Computed values

the iridium tin antimonide Ir2SnSb in P-6m2 was studied in r²SCAN+rVV10, where its bulk elastic modulus equals 184 GPa.

Within r²SCAN+U, LiMnPO4 (lithium manganese phosphate) in Pnma is found to have a bulk elastic modulus of 92 GPa.

Ag7CuCr8Hf8S32 in Fmm2 was studied in DFT-r2SCAN, where its bulk elastic modulus equals 83 GPa.

As measured, YB2C2 (P4/mbm) has a bulk modulus of 116 GPa (polycrystal). YB2C2 in P4/mbm was studied in DFT-PBEsol, where its bulk elastic modulus equals 187 GPa.

the zinc beryllium telluride ZnBe3Te4 in I-42m was studied in DFT-r2SCAN, where its bulk elastic modulus equals 57 GPa.

Sc2Mg4Co intermetallic in I4/mmm was studied in DFT-r2SCAN, where its bulk elastic modulus equals 53 GPa.

S3SbSc4 in P63/mmc was studied in DFT-r2SCAN, where its bulk elastic modulus equals 95 GPa.

FeIn31O32 in I4mm was studied in DFT-r2SCAN, where its bulk elastic modulus equals 95 GPa.

ThCl2 in P63/mmc was studied in r²SCAN+rVV10, where its bulk elastic modulus equals 28 GPa.

KCrF3 in C2/m was studied in r²SCAN+U, where its bulk elastic modulus equals 55 GPa.

Pd6CuZn2 intermetallic in P42/mnm was studied in DFT-r2SCAN, where its bulk elastic modulus equals 170 GPa.

Within r²SCAN+rVV10, AsBiSe in Pnma is found to have a bulk elastic modulus of 35 GPa.

Within DFT-r2SCAN, Y2Zn3 intermetallic in Cmmm is found to have a bulk elastic modulus of 64 GPa.

Within DFT-r2SCAN, HgNaO4P in Cmcm is found to have a bulk elastic modulus of 77 GPa.

the gold indium selenide AuInSe2 in Ibam was studied in r²SCAN+rVV10, where its bulk elastic modulus equals 27 GPa.

Within r²SCAN+rVV10, the magnesium vanadium nitride Mg2VN3 in Cmc21 is found to have a bulk elastic modulus of 135 GPa.